trigonal CuCoHf2Ge2 (P3m1, #156) | r²SCAN | heat of formation -0.58 eV/atom
Gd3ZnAlS7 (P63), temperature: 300, mass of: Zn, mass: 16.0 | Boltzmann equation in r²SCAN, with Zn's mass set to 16 (remark: without scattering by spins) | phonon thermal conductivity along the b axis at T = 300 K from r²SCAN Boltzmann transport calculations with the mass of one atomic species modified 1.30 W/(m·K) | phonon thermal conductivity in the c direction at 300 K from the BTE with r2SCAN force constants and one element assigned a different mass 2.05 W/(m·K)
monoclinic Al2CaO4 (P2_1/m, #11) | GGA-PBEsol | incompressibility 161 GPa
trigonal In2TeS (P3m1, #156) | r²SCAN with independent particles and HSE06's gap, where absorption reaches 1 per μm (remark: by direct transitions alone, 0.89 eV above the indirect gap) | E(α = 1 μm⁻¹) 2.03 eV
γ-Y2Si2O7, (010) slab | r²SCAN | γ_surf 1.18 J/m2
YAu2Si2 (I4/mmm) | GGA-PBEsol | average volume per atom 18.0 A^3/atom
monoclinic BaS2 (C2/c, #15) | rev-vdW-DF2 | average volume per atom 29.0 A^3/atom; vs experiment: volume 29.04 Å³/atom (diffraction)
hexagonal Bi2CuZr6 (P-62m, #189) | r²SCAN | spectral bandwidth of optical hyperbolicity 0.00 eV | chroma 4 | L* 76.4 | a* (+ red, − green) 1 | b* value 4 | minimum ħω_p over polarizations 1.70 eV